Calculated properties

SnBi2Se2Te2 [Imm2] was studied in PET-MAD-S 1.6 (machine-learned potential), where its mean atomic volume equals 32.9 Å^3/atom.

Within MACE-MPA-0 (machine-learned potential), Mg2TiO4 [I4/mmm] is found to have a formation energy of -2.65 eV/atom. In the lab, Mg2TiO4 (Fd-3m) shows a formation enthalpy of -3.2041 eV/atom (298 K).

Within DFT-r2SCAN, BaLi4Sb2 [R-3m] ([0001], [11-20] shear strain component = +2.25%) is found to have an average nearest-neighbor distance of 2.905 angstrom, a minimum first-shell distance around Li of 2.768 angstrom and a longest Li bond length in the first coordination shell of 3.207 angstrom.

C2F3N [P2_1/c] (at a pressure of 1.5 GPa) was studied in DD-PBE0, where its computed bandgap energy equals 11.91 eV.

Ba4CuAuAs2 [P4/mmm] was studied in DFT-HSE06, where its computed lowest direct bandgap equals 1.104 eV and its mh* (harmonic average over directions) equals 0.198 m0.

Within DFT-r2SCAN, WMoRuNi [Pmm2] (uniaxially strained by +1.6% along [010]) is found to have a mean atomic volume of 14.0 Å^3/atom.

Within DFT (LDA), CuNCO [P2_1/m] (remark: doubtful: it includes the strain energy of another functional's geometry) is found to have a formation energy of -0.38 eV/atom.

PtAl4Si [P4/mmm] was studied in DFT-HSE06, where its formation energy equals -0.54 eV/atom.

NbWMn2 [P4/mmm] (P4/mmm chemical order, 33% hetero-pairs) was studied in DFT-r2SCAN, where its mean density of states in a window of roughly ±0.4 eV centred on EF equals 0.778 states/eV per atom and its configurational energy (Fm-3m ordering taken as zero) equals 6.035 meV/atom.

TaVMoGa4 [I-4m2] was studied in LDA+SOC, where its formation energy equals -0.17 eV/atom.

Within rVV10, USSe [Pnma] (uniaxially strained by +0.5% along [100]) is found to have a mean density of states in a window of roughly ±0.4 eV centred on EF of 1.403 states/eV per atom, a near-EF spin polarization of 97.00 % and a highest spin moment of any atom of 1.919 Bohr magnetons.

Within PBEsol+D3(BJ), Au2CdGeS3Se [Cm] (remark: doubtful: it includes the strain energy of another functional's geometry) is found to have a formation energy of -0.17 eV/atom.

In5GaSb6 [C222] (ε_biax = +3% in the (010) plane) was studied in DFT-r2SCAN, where its longest Sb bond length in the first coordination shell equals 2.879 angstrom and its relative change in the (010) interplanar spacing equals -3.120 %.

Within mTASK, Sc2PSbO8 [Cmmm] is found to have a mh* (harmonic average over directions) of 2.093 m0.

Within HISS+SOC, Cd3ZnS2Te2 [R3m] (ε_biax = +1% in the (0001) plane) is found to have a computed lowest direct bandgap of 1.014 eV.

Within r²SCAN+rVV10, Ge2TiCl7F [Cm] is found to have a formation energy of -1.51 eV/atom.

Pt5Au [P4/mmm] was studied in PET-OMat-S (machine-learned potential), where its elastic stiffness coefficient c44 equals 55.59 GPa, its ν (Hill average) equals 0.417, its longitudinal sound speed in the polycrystalline material equals 3.636 km/s, its shear sound speed (polycrystalline) equals 1.375 km/s and its θD from the mean sound velocity equals 184.4 K.

SrLaO4 [C2/m] (C2/m chemical order, 54% hetero-pairs) was studied in DFT-r2SCAN, where its formation energy equals -2.49 eV/atom.

Ta6WMo [I4/mmm] (ε_biax = -0.5% in the (110) plane) was studied in DFT-PBEsol, where its mean density of states in a window of roughly ±0.2 eV centred on EF equals 1.054 states/eV per atom, its strain energy equals 1.022 meV/atom and its direction-averaged in-plane stress σip (positive for tension) equals -1.823 GPa.

SrSiF6 [R-3] was studied in DFT-HSE06, where its computed lowest direct bandgap equals 9.372 eV.

ilmenite-type ZnSiO3 (uniaxially strained by +1.2% along [0001]) was studied in DFT-r2SCAN, where its mean atomic volume equals 9.1 Å^3/atom. In the lab, unstrained ZnSiO3 (C2/c) shows a volume of 11.05 Å³/atom (diffraction).

Within HSE06+D3, ScSb3Se4Te2 [Cm] (uniaxially strained by -3% along [010]) is found to have a mean atomic volume of 28.8 Å^3/atom.

Ti2CrIr2CuGa2 [P-4m2] was studied in MS-PBEl, where its net magnetization equals 0.19 μB/atom.

LuCo [Cmcm] was studied in MACE-MPA-0 (machine-learned potential), where its VRH shear modulus G equals 30.26 GPa, its Young's modulus (Voigt–Reuss–Hill average) equals 80.54 GPa, its ν (Hill average) equals 0.331, its longitudinal sound speed in the polycrystalline material equals 3.406 km/s, its shear sound speed (polycrystalline) equals 1.712 km/s and its θD from the mean sound velocity equals 214.9 K.

Within non-SCC DFTB+LJ (tight binding), C22H14N2 [P2_1/c] (at a pressure of 6 GPa) is found to have a computed bandgap energy of 2.36 eV.

CrRh3 [Pm-3m] was studied in DFT-r2SCAN, where its mean atomic volume equals 13.6 Å^3/atom.

Within DD-RSH-CAM, SeO3 [P-42_1c] (at a pressure of 6 GPa) is found to have a computed bandgap energy of 6.04 eV.

trigonal BaSi2 [P-3m1] was studied in DFT-r2SCAN, where its unit-cell edge length a equals 4.054 angstrom, its unit cell dimension c equals 5.379 angstrom, its theoretical density equals 4.198 g cm⁻³ and its average nearest-neighbor distance equals 2.731 angstrom. In experiments on it, a = 4.047, c = 5.33 Å (high-pressure form, EuGe2 type, X-ray diffraction) and the density is 4.26 g/cm³ (high-pressure form, EuGe2 type).

Within DFT-PBEsol, TiTaFeCo [F-43m] (ε_biax = -3% in the (001) plane) is found to have an orbital part of the moment on the most strongly magnetic element of 0.048 Bohr magnetons, a strain energy of 19.96 meV/atom and a direction-averaged in-plane stress σip (positive for tension) of -4.019 GPa.

YPd2Tl3 [P6/mmm] was studied in DFT-PBEsol, where its mean atomic volume equals 22.2 Å^3/atom.

ZrTaC2 [P-3m1] was studied in MS1, where its mean density of states in a window of roughly ±0.4 eV centred on EF equals 0.240 states/eV per atom.

Li2MnCl4 [I-4] (moments aligned ↑↑↓) was studied in PBEsol+U, where its highest spin moment of any atom equals 4.572 Bohr magnetons and its energy relative to the ferromagnetically initialized state equals -0.330 meV per Mn atom.